formula & space group & case & functional & remark & result & experiment \\
\hline
Cd$_{2}$Hg$_{2}$Se$_{3}$Te & Pm, No. 6 & - & SevenNet-l3i5 (machine-learned potential) & without LO-TO splitting & highest phonon wavenumber at q = 0 (without LO–TO splitting) 172 cm-1 & - \\
Re2CoAl3 & P4/mmm & - & HISS & - & DOS within ~0.2 eV of E$_{F}$ 0.558 states/eV per atom; single-crystal elastic constant C11 180.9 GPa; single-crystal elastic constant C12 306.4 GPa; single-crystal elastic constant C13 209.1 GPa; single-crystal elastic constant C33 316.5 GPa; single-crystal elastic constant C44 132.3 GPa & - \\
Ru$_{3}$W & Pmmn, No. 59 & - & r²SCAN & - & DOS within ~0.2 eV of E$_{F}$ 0.960 states/eV per atom; energy per atom referenced to the P63/mmc structure 16.78 meV atom⁻¹ & - \\
Ac$_{2}$SeSBr$_{2}$ & P-4m2, No. 115 & - & LDA (VWN) & - & m$_{e}$* 0.56 m_0 & - \\
L12 Rh$_{3}$V & - & ε_[001] = +2.4%, uniaxial & r²SCAN & - & lowest zone-centre optic mode frequency (negative when imaginary) 102.1 cm-1 & - \\
PbZr$_{2}$GeS$_{6}$Se$_{2}$ & Cm, No. 8 & pressurized to 4.5 GPa & r2SCAN+D3(BJ) & - & lowest zone-centre optic mode frequency (negative when imaginary) 43.16 cm-1 & - \\
ScAsSe$_{3}$ & P2$_{1}$/m, No. 11 & - & PBEsol & - & incompressibility 38 GPa & - \\
Ru$_{2}$SrO$_{6}$ & P-31m, No. 162 & (10-10) biaxial strain, ε = +0.8% & r²SCAN & without LO-TO splitting & highest phonon wavenumber at q = 0 (without LO–TO splitting) 665 cm-1 & unstrained Ru2SrO6 (layered hexagonal, Ru honeycomb, P-31m): highest zone-centre phonon = 632.5 cm⁻¹ (powder, 300 K, polarized Raman) \\
Zn$_{2}$GeSiSb$_{4}$ & I-4, No. 82 & - & r²SCAN & - & crystallographic density D$_{x}$ 5.334 g/cm3; average nearest-neighbor distance 2.614 Å; cell parameter a 6.091 Å; unit-cell parameter c 12.06 Å; mean Sb–neighbor distance (4 nearest neighbors) 2.629 Å & - \\
AlZr$_{6}$O & R-3, No. 148 & - & MACE-MPA-0 (machine-learned potential) & - & single-crystal elastic constant C44 28.58 GPa; Poisson's ratio from the Hill-averaged bulk and shear moduli 0.386; longitudinal sound speed in the polycrystalline material 4.601 km s⁻¹; aggregate shear-wave velocity V$_{S}$ 1.979 km s⁻¹; Debye temperature derived from elastic moduli 247.0 K & - \\
ZnSbI & Cmcm, No. 63 & - & r2SCAN+rVV10 & - & atomic volume 33.7 Å^3/atom & - \\
ordered Si$_{0.5}$Sn$_{0.5}$ & Cm, No. 8 & pressurized to 3 GPa & r²SCAN & - & lowest zone-centre optic mode frequency (negative when imaginary) 44.31 cm-1 & - \\
InAl3P4 & Cm & - & r²SCAN & - & average P-site bond length (4 nearest neighbors) 2.418 Å & - \\
PbSrSe$_{2}$ & P4/mmm, No. 123 & - & PBEsol & - & ΔH$_{f}$ -1.32 eV atom⁻¹ & - \\
AgCuGe$_{2}$N$_{2}$O$_{2}$ & Pm, No. 6 & - & HSE06 & doubtful: it includes the strain energy of another functional's geometry & mixing enthalpy with respect to Pmc21 CuGeNO and Pmc21 AgGeNO -8.313 meV atom⁻¹ & - \\
RhPd3 & I4/mmm & - & r²SCAN & doubtful: two programs disagree under PBEsol & DOS within ~0.2 eV of E$_{F}$ 0.948 states/eV per atom; highest spin magnetic moment among all atomic sites 1.336 μ_B; direction-averaged Drude plasma frequency 6.097 eV; intraband plasma energy for polarisation parallel to the basal plane 6.489 eV & - \\
GaLiO$_{2}$ & I4$_{1}$/amd, No. 141 & - & r²SCAN & - & atomic volume 8.7 Å^3/atom & GaLiO2 (Pna21): volume = 10.75 Å³/atom (diffraction) \\
ZrCa$_{2}$O$_{4}$ & Pbam, No. 55 & - & rigid-ion Morse (force field) & - & incompressibility 134 GPa & - \\
ZrS$_{3}$ & P2$_{1}$/m, No. 11 & ε_[100] = +2%, uniaxial & r²SCAN & - & calculated energy gap 1.43 eV & unstrained ZrS3 (P21/m): band gap = 1.91 eV \\
BaCuGa2 & R-3m & - & HSE06 & - & DOS within ~0.2 eV of E$_{F}$ 0.565 states/eV per atom; average Fermi velocity 5.296 10⁵ m/s & - \\
InAu$_{2}$ & I4/mcm, No. 140 & - & SevenNet-0 (machine-learned potential) & - & atomic volume 21.7 Å^3/atom & - \\
GaAl3N3P & Amm2 & - & BEEF-vdW & - & ΔH$_{f}$ -0.77 eV atom⁻¹ & - \\
V$_{3}$TiO$_{6}$ & R3, No. 146 & - & r²SCAN & - & crystallographic density D$_{x}$ 4.840 g/cm3; average nearest-neighbor distance 1.963 Å; cell parameter a 5.013 Å; unit-cell parameter c 14.03 Å; mean V–neighbor distance (6 nearest neighbors) 2.038 Å; mean Ti–neighbor distance (6 nearest neighbors) 2.004 Å & - \\
AuKSe & Pnma, No. 62 & - & GW (G0W0@HSE06) & - & calculated energy gap 3.45 eV & - \\